PET-OMat-S+D3(BJ) (machine-learned potential) run on ordered In0.5Ga0.5N (P3m1) finished: lowest optical phonon at the zone centre (negative if imaginary) = 109.5 cm⁻¹
SCAN run on rhombohedral perovskite potassium metaniobate, biaxial ε∥ = +1%, (0001) plane finished: volume = 13 Å³ per atom; vs measured: unstrained KNbO3 (P4mm): volume 12.98 Å³/atom (diffraction)
PBEsol run on coesite (silicon(IV) oxide), biaxial ε∥ = +1.5%, (001) plane finished: volume = 12 Å³ per atom; vs measured: unstrained SiO2 (C2/c): volume 11.45 Å³/atom (diffraction)
PBEsol run on O6 Re1 W1 (P4/mmm) finished: volume = 14 Å³ per atom